[r²SCAN+rVV10] V₂OSe₂ (I4/mmm): largest atom-resolved magnetic moment = 1.25 Bohr magnetons, magnetization = 0.00 T, Fermi-level spin polarization magnitude = 0.0 %, E(lowest non-FM order) − E(FM) = -36 meV per magnetic atom
[PBE] Ag₂CuMnO₄ (C2/m): largest atom-resolved magnetic moment = 2.39 Bohr magnetons, magnetization = 0.00 T, E(lowest non-FM order) − E(FM) = -2 meV per magnetic atom
[r2SCAN] Ti₂VAl (Fm3̄m): largest atom-resolved magnetic moment = 1.95 Bohr magnetons, magnetization = 0.32 T, Fermi-level spin polarization magnitude = 30 %, E(lowest non-FM order) − E(FM) = 146 meV per magnetic atom
[r2SCAN] EuMgF₄ (Cmcm) (remark: the magnetic order is undecided): largest atom-resolved magnetic moment = 6.80 Bohr magnetons, magnetization = 1.01 T, E(lowest non-FM order) − E(FM) = 0.0 meV per magnetic atom
[r²SCAN+U] CsFeMoF₆ (C2): largest atom-resolved magnetic moment = 3.40 Bohr magnetons, magnetization = 0.00 T, E(lowest non-FM order) − E(FM) = -15 meV per magnetic atom
[r2SCAN] VI₂ (Pnnm): largest atom-resolved magnetic moment = 2.68 Bohr magnetons, magnetization = 0.37 T, E(lowest non-FM order) − E(FM) = 5 meV per magnetic atom
[PBE] TiV3 (P4/mmm): largest atom-resolved magnetic moment = 0.64 Bohr magnetons, magnetization = 0.00 T, Fermi-level spin polarization magnitude = 0.0 %, E(lowest non-FM order) − E(FM) = -5 meV per magnetic atom
[r²SCAN+rVV10] MnPS₃ (C2/m): largest atom-resolved magnetic moment = 4.33 Bohr magnetons, magnetization = 0.00 T, E(lowest non-FM order) − E(FM) = -59 meV per magnetic atom [measured: ordered moment = 4.43 μB (for Mn, by neutron diffraction)]
[r2SCAN] GdAg₃ (I4/mmm): largest atom-resolved magnetic moment = 7.15 Bohr magnetons, magnetization = 0.00 T, Fermi-level spin polarization magnitude = 0.0 %, E(lowest non-FM order) − E(FM) = -6 meV per magnetic atom
[r²SCAN+rVV10] Na₃GdBr₆ (R3̄) (remark: the magnetic order is undecided): largest atom-resolved magnetic moment = 6.97 Bohr magnetons, magnetization = 0.27 T, E(lowest non-FM order) − E(FM) = 0.0 meV per magnetic atom
[PBE] Fe₃Sb (P6₃/mmc): largest atom-resolved magnetic moment = 2.50 Bohr magnetons, magnetization = 1.53 T, Fermi-level spin polarization magnitude = 11 %, E(lowest non-FM order) − E(FM) = 26 meV per magnetic atom
[r²SCAN+U+rVV10] WF3 (C2/m): largest atom-resolved magnetic moment = 1.37 Bohr magnetons, magnetization = 0.00 T, E(lowest non-FM order) − E(FM) = -416 meV per magnetic atom
[r²SCAN+rVV10] PbEuO2Cl (Cmcm): largest atom-resolved magnetic moment = 6.06 Bohr magnetons, magnetization = 0.75 T, Fermi-level spin polarization magnitude = 100 %, E(lowest non-FM order) − E(FM) = 6 meV per magnetic atom
[r²SCAN+U] CoFeTa₄O₁₂ (Cmmm): largest atom-resolved magnetic moment = 3.48 Bohr magnetons, magnetization = 0.39 T, E(lowest non-FM order) − E(FM) = 1 meV per magnetic atom
[r2SCAN] CoAlSi (I4/mmm): largest atom-resolved magnetic moment = 0.12 Bohr magnetons, magnetization = 0.03 T, Fermi-level spin polarization magnitude = 6 %, E(lowest non-FM order) − E(FM) = 0.0 meV per magnetic atom
[r2SCAN] Ti₄VSiSb₂ (I4/mcm): largest atom-resolved magnetic moment = 1.43 Bohr magnetons, magnetization = 0.00 T, Fermi-level spin polarization magnitude = 0.0 %, E(lowest non-FM order) − E(FM) = -60.1 meV per magnetic atom
[r2SCAN] RaYMn₂O₅ (P222₁): largest atom-resolved magnetic moment = 3.46 Bohr magnetons, magnetization = 0.00 T, E(lowest non-FM order) − E(FM) = -44 meV per magnetic atom
[r2SCAN] Ta₂Ru (I4/mmm): largest atom-resolved magnetic moment = 0.23 Bohr magnetons, magnetization = 0.05 T, Fermi-level spin polarization magnitude = 42 %, E(lowest non-FM order) − E(FM) = 6 meV per magnetic atom
[r²SCAN+U] K₇Mn₇Sb₃O₁₈ (P1̄): largest atom-resolved magnetic moment = 4.28 Bohr magnetons, magnetization = 0.00 T, E(lowest non-FM order) − E(FM) = -19 meV per magnetic atom
[r2SCAN] ThMnNi₄ (Cccm): largest atom-resolved magnetic moment = 3.49 Bohr magnetons, magnetization = 0.63 T, Fermi-level spin polarization magnitude = 36 %, E(lowest non-FM order) − E(FM) = 8 meV per magnetic atom
[PBE] LiCrV₂O₆ (C2/c): largest atom-resolved magnetic moment = 2.48 Bohr magnetons, magnetization = 0.52 T, Fermi-level spin polarization magnitude = 100 %, E(lowest non-FM order) − E(FM) = 8 meV per magnetic atom
[r2SCAN] Eu2ScSbO6 (C2/m): largest atom-resolved magnetic moment = 6.74 Bohr magnetons, magnetization = 1.26 T, E(lowest non-FM order) − E(FM) = 3 meV per magnetic atom
[r2SCAN] Na₃ScMoO₅ (C2/m): largest atom-resolved magnetic moment = 1.03 Bohr magnetons, magnetization = 0.00 T, E(lowest non-FM order) − E(FM) = -22 meV per magnetic atom
[r2SCAN] MgMnNi4 (F-43m): largest atom-resolved magnetic moment = 4.01 Bohr magnetons, magnetization = 0.95 T, Fermi-level spin polarization magnitude = 56 %, E(lowest non-FM order) − E(FM) = 32 meV per magnetic atom
[r²SCAN+U] KCoVO₄ (Cc): largest atom-resolved magnetic moment = 2.46 Bohr magnetons, magnetization = 0.00 T, E(lowest non-FM order) − E(FM) = -7 meV per magnetic atom
[r2SCAN] Li₄Ni₃NbO₈ (R3̄m) (remark: the magnetic order is undecided): largest atom-resolved magnetic moment = 1.39 Bohr magnetons, magnetization = 0.41 T, Fermi-level spin polarization magnitude = 100 %, E(lowest non-FM order) − E(FM) = 0.0 meV per magnetic atom
[PBE] KMn2O5 (P-1): largest atom-resolved magnetic moment = 2.67 Bohr magnetons, magnetization = 0.11 T, Fermi-level spin polarization magnitude = 77 %, E(lowest non-FM order) − E(FM) = -49 meV per magnetic atom
[r²SCAN+U] BaLaCoO4 (P21): largest atom-resolved magnetic moment = 2.80 Bohr magnetons, magnetization = 0.00 T, E(lowest non-FM order) − E(FM) = -141 meV per magnetic atom
[r²SCAN+U] MnFe₂Sb₂O₁₀ (C2) (remark: the magnetic order is undecided): largest atom-resolved magnetic moment = 4.01 Bohr magnetons, magnetization = 0.00 T, E(lowest non-FM order) − E(FM) = -58.7 meV per magnetic atom
[PBE] MgVIr₂ (Fm3̄m): largest atom-resolved magnetic moment = 0.79 Bohr magnetons, magnetization = 0.19 T, Fermi-level spin polarization magnitude = 88 %, E(lowest non-FM order) − E(FM) = 3.7 meV per magnetic atom
[r2SCAN] high-pressure cubic PdF₂: largest atom-resolved magnetic moment = 1.36 Bohr magnetons, magnetization = 0.00 T, E(lowest non-FM order) − E(FM) = -90 meV per magnetic atom
[PBEsol] UPt₂Ge₂ (P4/nmm): largest atom-resolved magnetic moment = 2.16 Bohr magnetons, magnetization = 0.00 T, Fermi-level spin polarization magnitude = 0.0 %, E(lowest non-FM order) − E(FM) = -18 meV per magnetic atom